spinel Si3N4: calculated and measured properties

Band gap
- measured: 5.05 eV (γ, spinel, direct)
- calculated, HSE06 hybrid DFT: 4.77 eV
- calculated, QSGW, on the r2SCAN structure: 6.31 eV
- calculated, DFT-LDA: 3.27 eV
- calculated, r2SCAN-L: 3.75 eV
- calculated, DD-r2SCANH: 5.55 eV
- calculated, optB86b-vdW: 3.38 eV
- calculated, HSE06, on the r2SCAN structure: 4.74 eV
- calculated, mBJ: 4.72 eV
- calculated, HISS: 5.54 eV
- calculated, HSE12s: 4.91 eV
- calculated, DFT (PBEsol): 3.28 eV
- calculated, GLLB-SC: 5.85 eV
- calculated, PBE0: 5.51 eV
- calculated, GW (G0W0@r2SCAN): 5.45 eV

Formation energy
- measured: -776 kJ/mol, or -1.149 eV/atom (formation enthalpy, powder, oxide melt drop solution calorimetry)
- calculated, HSE06 hybrid DFT: -1.048 eV/atom
- calculated, PBEsol+D3(BJ): -1.317 eV/atom
- calculated, DFT (PBE): -0.952 eV/atom
- calculated, DFT (PBEsol): -1.18 eV/atom
- calculated, optB88-vdW: -1.063 eV/atom
- calculated, vdW-DF2: -0.915 eV/atom
- calculated, DFT-LDA: -1.417 eV/atom
- calculated, rVV10: -0.914 eV/atom
- calculated, MS2: -1.063 eV/atom
- calculated, r2SCAN meta-GGA: -1.122 eV/atom
- calculated, PBE0: -1.049 eV/atom
- calculated, SevenNet-l3i5 (machine-learned potential): -0.989 eV/atom
- calculated, SevenNet-0 (machine-learned potential): -0.978 eV/atom
- calculated, PET-OMAD-S+D3(BJ) (machine-learned potential): -1.314 eV/atom

Density
- measured: 4.03 g/cm³ (γ, spinel)
- measured: 3.93 g/cm³ (γ, powder, X-ray density, X-ray diffraction)
- calculated, DFT (PBE): 3.943 g/cm³
- calculated, r2SCAN+rVV10: 4.05 g/cm³
- calculated, DFT (PBEsol): 4.01 g/cm³
- calculated, HSE06 hybrid DFT: 4.064 g/cm³
- calculated, DFT-LDA: 4.061 g/cm³
- calculated, r2SCAN meta-GGA: 4.03 g/cm³

Longitudinal speed of sound
- measured: 12.55 km/s (cubic spinel (gamma), ceramic, Brillouin scattering)
- calculated, BLYP: 12.4 km/s
- calculated, DFT (PBEsol): 12.7 km/s
- calculated, DFT (PBE): 12.58 km/s
- calculated, PET-OMat-S (machine-learned potential): 12.68 km/s
- calculated, MS2: 13 km/s
- calculated, PBE+D3: 12.7 km/s
- calculated, r2SCAN meta-GGA: 13 km/s
- calculated, rVV10: 12.4 km/s
- calculated, DFT-LDA: 12.79 km/s
- calculated, r2SCAN+rVV10: 13.1 km/s
- calculated, OFR2: 12.7 km/s
- calculated, vdW-DF3-opt2: 12.7 km/s
- calculated, vdW-DF-cx: 12.7 km/s
- calculated, r2SCAN+D4: 13.1 km/s

Lattice constant a
- measured: 7.8 Å (γ, powder, X-ray diffraction)
- measured: 7.738 Å (cubic spinel (gamma), powder, quoted from earlier experiment)
- measured: 7.735 Å (cubic spinel (c-Si3N4), 300 K, synchrotron x-ray powder diffraction)
- measured: 7.734 Å (γ (cubic spinel), synchrotron radiation)
- calculated, r2SCAN meta-GGA: 7.73 Å
- calculated, DFT (PBEsol): 7.746 Å
- calculated, revPBE+D3: 7.71 Å
- calculated, HSE06 hybrid DFT: 7.711 Å
- calculated, revTPSS: 7.754 Å
- calculated, HSEsol: 7.682 Å
- calculated, PBE0: 7.711 Å
- calculated, DFT-LDA: 7.694 Å
- calculated, BEEF-vdW: 7.775 Å
- calculated, r2SCAN-L: 7.739 Å
- calculated, DFT (PBE): 7.788 Å
- calculated, AM05: 7.742 Å
- calculated, revPBE: 7.819 Å
- calculated, optB88-vdW: 7.788 Å

Transverse speed of sound
- measured: 7.84 km/s (cubic spinel (gamma), ceramic, Brillouin scattering)
- calculated, rev-vdW-DF2: 7.98 km/s
- calculated, DFT (PBEsol): 7.95 km/s
- calculated, MS2: 8.16 km/s
- calculated, r2SCAN+D4: 8.27 km/s
- calculated, r2SCAN meta-GGA: 8.24 km/s
- calculated, DFT (PBE): 7.927 km/s
- calculated, r2SCAN+rVV10: 8.24 km/s
- calculated, revPBE+D3: 8.02 km/s
- calculated, RPBE: 7.87 km/s
- calculated, vdW-DF-cx: 7.97 km/s
- calculated, BLYP: 7.94 km/s
- calculated, revPBE: 7.89 km/s
- calculated, DFT-LDA: 8.04 km/s
- calculated, PET-MAD-S 1.6+D3(BJ) (machine-learned potential): 8.021 km/s

Shear modulus
- measured: 148 GPa (γ, spinel, nanoindentation)
- measured: 247.5 GPa (cubic spinel (gamma), ceramic, Brillouin scattering)
- calculated, r2SCAN+rVV10: 275 GPa
- calculated, SevenNet-l3i5 (machine-learned potential): 238.9 GPa
- calculated, SevenNet-l3i5+D3(BJ) (machine-learned potential): 247.8 GPa
- calculated, DFT-LDA: 263.9 GPa
- calculated, PET-OMat-S (machine-learned potential): 248.9 GPa
- calculated, DFT (PBE): 248.6 GPa
- calculated, PET-OMAD-S (machine-learned potential): 246.3 GPa
- calculated, PET-MAD-S 1.6+D3(BJ) (machine-learned potential): 262.6 GPa
- calculated, DFT (PBEsol): 254.7 GPa
- calculated, r2SCAN meta-GGA: 274 GPa
- calculated, CHGNet 0.3.0 (machine-learned potential): 143.3 GPa
- calculated, vdW-DF-cx: 247.9 GPa
- calculated, MACE-MPA-0 (machine-learned potential): 275.8 GPa
- calculated, GFN1-xTB (tight binding): 187.2 GPa

Bulk modulus
- measured: 317 GPa (room-temperature compression curve)
- measured: 300 GPa (cubic spinel, isentropic, Birch-Murnaghan fit to shock data, zero-pressure density assumed, shock Hugoniot measurement)
- measured: 290 GPa (cubic spinel (gamma), powder)
- calculated, GFN1-xTB (tight binding): 244.7 GPa
- calculated, PET-MAD-S 1.6+D3(BJ) (machine-learned potential): 296.7 GPa
- calculated, MACE-MPA-0 (machine-learned potential): 328.2 GPa
- calculated, CHGNet 0.3.0 (machine-learned potential): 244.8 GPa
- calculated, DFT-LDA: 305.3 GPa
- calculated, vdW-DF-cx: 282.9 GPa
- calculated, SevenNet-l3i5 (machine-learned potential): 347.3 GPa
- calculated, PET-OMAD-S (machine-learned potential): 311.6 GPa
- calculated, DFT (PBE): 293 GPa
- calculated, PET-OMat-S (machine-learned potential): 302.2 GPa
- calculated, r2SCAN+rVV10: 325 GPa
- calculated, DFT (PBEsol): 308.6 GPa
- calculated, SevenNet-l3i5+D3(BJ) (machine-learned potential): 366.4 GPa
- calculated, r2SCAN meta-GGA: 322 GPa

Young's modulus
- measured: 583.8 GPa (cubic spinel (gamma), ceramic, Brillouin scattering)
- calculated, PET-OMAD-S (machine-learned potential): 584.8 GPa
- calculated, GFN1-xTB (tight binding): 447.5 GPa
- calculated, DFT (PBE): 581.5 GPa
- calculated, MACE-MPA-0 (machine-learned potential): 646.3 GPa
- calculated, r2SCAN+rVV10: 643 GPa
- calculated, DFT (PBEsol): 599.3 GPa
- calculated, vdW-DF-cx: 575.5 GPa
- calculated, SevenNet-l3i5 (machine-learned potential): 583 GPa
- calculated, DFT-LDA: 614.6 GPa
- calculated, r2SCAN meta-GGA: 640 GPa
- calculated, PET-MAD-S 1.6+D3(BJ) (machine-learned potential): 608.2 GPa
- calculated, PET-OMat-S (machine-learned potential): 585.8 GPa
- calculated, SevenNet-l3i5+D3(BJ) (machine-learned potential): 606.5 GPa
- calculated, CHGNet 0.3.0 (machine-learned potential): 359.7 GPa

Poisson's ratio
- measured: 0.28 (γ, 298 K)
- measured: 0.1793 (cubic spinel (gamma), ceramic, Brillouin scattering)
- calculated, DFT-LDA: 0.167
- calculated, DFT (PBE): 0.17
- calculated, PET-OMat-S (machine-learned potential): 0.177
- calculated, DFT (PBEsol): 0.176
- calculated, CHGNet 0.3.0 (machine-learned potential): 0.255
- calculated, PET-MAD-S 1.6+D3(BJ) (machine-learned potential): 0.158
- calculated, r2SCAN meta-GGA: 0.17